First-principles data

Formula; Symmetry; Case; Functional; Remark; Result; measured
Pd2Si; Fm-3m; -; GGA-PBEsol; -; B_0 182 GPa; -
Ba3Pt2AuAs3; No. 155; -; PET-MAD-S 1.6 (machine-learned potential); -; ΔH_f -1.12 eV atom⁻¹; -
Ta2NiPdAl2; No. 12; -; r2SCAN+rVV10; -; ΔH_f -0.48 eV atom⁻¹; -
CsRbPbBrI3; Imm2; -; r2SCAN+SOC; -; average volume per atom 50.3 Å^3/atom; -
Au2CuSn; No. 160; -; GGA-PBEsol; -; "density of electronic states g(E) within roughly 0.2 eV on either side of the Fermi level 0.345 states/eV per atom; Fermi velocity averaged over the Fermi surface 9.792 10⁵ m/s; Hill-averaged shear modulus G_H 11.14 GPa; Hill-averaged Young's modulus 32.33 GPa; C11 141.2 GPa; C12 108.5 GPa"; -
TaCu2In; No. 225; -; r²SCAN; without LO-TO splitting; highest Γ-point phonon frequency 181 cm^-1; -
Na2YBiTe4; No. 10; (100) biaxial strain, ε = -1%; DFT-LDA; -; calculated band-gap energy 1.30 eV; -
8H-SiC; -; +3% uniaxial deformation along [1-100], cell otherwise fixed; PET-OMAD-S (machine-learned potential); -; "strain energy 13.11 meV atom⁻¹; longitudinal stress in uniaxial tension (+) or compression (−) 13.26 GPa"; -
Mg3HgTe4; No. 215; P = 2 GPa; HSE; -; calculated band-gap energy 2.07 eV; -
P4SeS; P-1; -; M08-HX; -; calculated band-gap energy 2.39 eV; -
CuAlSe2; No. 160; -; r2SCAN+D3(BJ); -; average volume per atom 21.4 Å^3/atom; CuAlSe2 (I-42d): volume 21.54 Å³/atom (diffraction)
NiCuGe; Amm2; -; r²SCAN; -; "ρ_calc 7.745 g/cm3; nearest-neighbor distance averaged over all atoms 2.413 Å; lattice parameter a 4.060 Å; lattice parameter b 4.964 Å; unit cell dimension c 8.293 Å; mean radius of the first coordination shell around the germanium site 2.490 Å"; -